DFT results

| formula | symmetry | system | experimental value | functional | remark | result |
|---|---|---|---|---|---|---|
| ZB-SiC of thickness 10 µm with 4 × 10¹⁶ dopants per cm³ | - | - | - | DFT (PBEsol) | - | energy above the binaries 0.0 meV per atom |
| BrF5Y2 | P-3 | - | - | r2SCAN meta-GGA | - | formation energy -4.08 eV/atom |
| BaNb2O6 | Pbam | - | BaNb2O6 (C2221): band gap = 3.84 eV (powder, diffuse reflectance) | G₀W₀@r2SCAN | - | calculated band gap by G0W0 4.36 eV |
| Hf2N2O | Ibca | - | - | r2SCAN meta-GGA | - | magnetic moment 0.00 μB/atom |
| WS2–MoS2 alloy (30% MoS2) doped with Nb to 10^20.7 cm⁻³, grown at 900 °C, anion share 1 and a hydrogen partial pressure of 10^−4 bar, with a post-growth anneal at 550 °C | - | - | - | VASP (PBEsol with hybrid band edges) | hydrogen from H2 or its compound with the anion, whichever gives it the lower chemical potential | log10 of the holes per cm³ 20.70; log10 of the solubility per cm³ 20.40; supersaturation 0.300 eV |
| FN3Ta2 | C2/m | - | - | r2SCAN, with faces that PET-OMat relaxed and DFT didn't | - | formation energy of a 5 nm particle, from slabs that a learned potential alone relaxed -1.614 eV per atom |
| Ba3O5Sc2Se | P4/mmm | - | - | r2SCAN meta-GGA | - | calculated band gap 2.87 eV |
| L1_2-ordered Ir3Nb with Nb richness of 0.2 | - | - | - | Our DFT code (PBE, five facets) | - | mean surface energy 2.74 J/m²; spread of the work function 178 meV; mean surface stress 2.60 N/m |
| HOY | Pnma | - | - | r2SCAN+D4 | - | volume 12.4 Å³/atom |
| Ga2LaPd | Cmcm | non-spin-polarized | - | r2SCAN meta-GGA | - | density 7.74 g/cm³; cohesive energy 4.22 eV/atom; states at Fermi level 0.466 per eV per atom |
| LaLuS2Se | Pnma | - | - | r2SCAN meta-GGA | - | magnetic moment 0.00 μB/atom |
| Cl5SnTl | C2/m | - | - | r2SCAN+rVV10 | - | volume 27.1 Å³/atom |